First-principles data

We ran SevenNet-0 (machine-learned potential) on intermetallic Hf2V3Co in No. 166 (uniaxial strain ∥ [11-20]: -1%) and found that its volume is 16 Å³/atom.
We ran AM05 on intermetallic MgSn5 in No. 189 and found that its volume is 25 Å³/atom.
When the scandium indium gallium nitride ScInGa2N4 in No. 166 is calculated with PET-OMAD-S (machine-learned potential), the volume is 11 Å³/atom.
Experiment gives unstrained CdTe (F-43m) a volume of 34.01 Å³/atom (diffraction). When zincblende CdTe (uniaxial strain ∥ [110]: +0.8%) is calculated with MS2, the volume is 35 Å³/atom.
When La2SeO5 in No. 39 (under 4 GPa pressure) is calculated with PBEsol, the volume is 15 Å³/atom.
When the titanium tantalum germanide TiTaGe in No. 59 is calculated with r2SCAN, the volume is 17 Å³/atom.
We ran PBEsol on the calcium gold antimonide Ca2AuSb in No. 225 and found that its volume is 25 Å³/atom.
We ran MACE-MPA-0 (machine-learned potential) on ScCoFeGe2 in I-4m2 (-0.75% biaxial strain in the (001) plane) and found that its volume is 15 Å³/atom.
When the copper iron iodide Cu2FeI4 in No. 121 is calculated with BEEF-vdW, the volume is 34 Å³/atom.
When LaAlO3 (Pm-3m) is measured, the volume is 11.08 Å³/atom (diffraction). We ran PET-MAD-S 1.6 (machine-learned potential) on LaAlO3 in R-3 and found that its volume is 12 Å³/atom.
As measured, unstrained HfN (Fm-3m) has a volume of 11.53 Å³/atom (diffraction). When δ-HfN (-1% (111) biaxial strain) is calculated with r2SCAN, the volume is 11 Å³/atom.
We ran mBEEF on Y4PSb3 in No. 65 and found that its volume is 28 Å³/atom.
We ran PBEsol on Hg3Te2F2 in No. 199 and found that its volume is 25 Å³/atom.
We ran r2SCAN+D3(BJ) on YZnAsO in R-3m and found that its volume is 17 Å³/atom.
We ran BEEF-vdW on NaSr2InI2Br4 in P1 and found that its volume is 42 Å³/atom.
We ran PBEsol on chalcopyrite ZnSnN2 (under 7.5 GPa pressure) and found that its volume is 13 Å³/atom.